MnRh2Se4 (C2/m), cell parameters taken from CoRh2Se4 | DFT (PBEsol) | density of states within about 0.2 eV of the Fermi energy 0.589 states/eV per atom | spin polarization near the Fermi level -7.06 % | largest atomic spin magnetic moment 2.460 μ_B
NiPbBr6 (R-3) | HSE06 hybrid DFT | computed minimum direct energy gap 1.119 eV | harmonic mean of the directional hole effective masses 1.184 m_0
Mg3CdHgSeTe4 (Cm) | r2SCAN meta-GGA | ΔHf -0.82 eV/atom
cubic Hf3N4, uniaxial strain ∥ [111]: +2.4% | HISS | computed band gap 2.46 eV; vs observed: unstrained Hf3N4 (I-43d): band gap = 2.05 eV (soft X-ray absorption and emission spectroscopy)
LaGdO3 (P2/c) | TASK | magnetic moment per atom 1.40 μB/atom
Ti6N6TeS2 (P-31m) | r2SCAN meta-GGA (remark: without LO-TO splitting) | ω_max(Γ) 673 cm⁻¹
Pb2Ge3HgTe6 (C2/m) | HSE06 hybrid DFT (remark: doubtful: it includes the strain energy of another functional's geometry) | ΔHf -0.15 eV/atom
RbH3Cu2S2O10 (C2/m), on the lattice of KH3Cu2S2O10 | HSE06 hybrid DFT | largest atomic spin magnetic moment 0.777 μ_B
NaBa4Ta3O12 (Im-3m) | r2SCAN+rVV10 | volume per atom 14.1 Å³/atom
NiAg2CuIn2 (P3m1), ε_biax = -1.5% in the (0001) plane | r2SCAN meta-GGA | unit-cell edge length a 4.442 Å | c-axis length 5.705 Å | density ρ 9.668 g/cm3 | ⟨dNN⟩ 2.676 Å | minimum first-shell distance around Ag 2.692 Å | longest Ag bond length in the first coordination shell 3.339 Å
TaTiRu2 (P4/mmm) | r2SCAN meta-GGA | volume per atom 15.1 Å³/atom
AlInB8P6Sb4 (Pm), +2% uniaxial strain along [010] | PET-OMat-S (machine-learned potential) | E(ε) − E(0) 3.308 meV/atom | uniaxial stress (tension positive) 3.238 GPa
TiNbRh2Cu (Ama2) | DFT (PBEsol) | computed band gap 0.00 eV
Ga3In4As4Sb3 (R3m), pressurized to 8 GPa | DFT (PBEsol) (remark: doubtful: the gap is so narrow that the bands may be inverted) | harmonic mean of the directional hole effective masses 0.065 m_0
Ti5Pd (P4/mmm), +1.6% uniaxial strain along [001], other dimensions held | DFT-LDA | density of states within about 0.2 eV of the Fermi energy 1.303 states/eV per atom
MnCo4In3 (R-3m) | PET-OMat-S (machine-learned potential) | volume per atom 14.4 Å³/atom
Ca2MgCu4Ga3 (P-4m2) | BLYP (remark: doubtful: it includes the strain energy of another functional's geometry) | ΔHf -0.32 eV/atom
Se2S (P21) | r2SCAN+D3(BJ) | volume per atom 26.9 Å³/atom
Cd2Mn2SSe3 (P1), uniaxial strain ∥ [001]: -1.2% | TPSS | largest atomic spin magnetic moment 4.300 μ_B
Au4In3Sn2Sb (P3m1) | SevenNet-l3i5 (machine-learned potential) | lowest q = 0 optical phonon frequency ν_opt (minus sign if imaginary) 13.17 cm⁻¹
KNaSr2Cl6 (R3), under uniaxial strain of +2.25% in the [11-20] direction, other dimensions fixed | HSE06 hybrid DFT | ⟨dNN⟩ 2.918 Å | minimum first-shell distance around Sr 2.879 Å | longest Sr bond length in the first coordination shell 2.955 Å
B8P6SbAs (Amm2), uniaxial strain ∥ [001]: -3.6% | DD-RSH-CAM | computed band gap 1.20 eV
HgSnSeTe (P63mc) | r2SCAN+rVV10 | unit-cell edge length a 4.267 Å | c-axis length 16.81 Å | density ρ 6.589 g/cm3 | ⟨dNN⟩ 2.757 Å | minimum first-shell distance around Hg 2.618 Å | longest Hg bond length in the first coordination shell 2.865 Å
Rb2PdF3Cl (Amm2) | TASK (remark: doubtful) | harmonic mean of the directional hole effective masses 2.292 m_0
WMo4C3 (I4/mcm) | PET-MAD-S 1.6 (machine-learned potential) (remark: without LO-TO splitting) | ω_max(Γ) 585 cm⁻¹
Pb6SiO8 (F-43m) | DFT (PBEsol) | volume per atom 19.7 Å³/atom
InPbTe2 (P4/mmm), cell parameters taken from InGeTe2 | r2SCAN meta-GGA | density of states within about 0.2 eV of the Fermi energy 0.346 states/eV per atom | avg. Fermi velocity vF 6.679 10⁵ m/s
Fe5Sn2Si (Cmmm) | r2SCAN meta-GGA (remark: not the ground state) | magnetic moment per atom 0.80 μB/atom
CuO (P42/mmc) | SG4 | density of states within about 0.2 eV of the Fermi energy 0.549 states/eV per atom | avg. Fermi velocity vF 3.045 10⁵ m/s
Sc3Au2In (P4/mmm) | r2SCAN-L | volume per atom 20.5 Å³/atom
Cs2MgI4 (P21/m) | r2SCAN meta-GGA | computed minimum direct energy gap 4.324 eV
K3Ag3SbAs (R3m) | evGW0@PBEsol | computed minimum direct energy gap 1.891 eV | median ħω of optical transitions 3.691 eV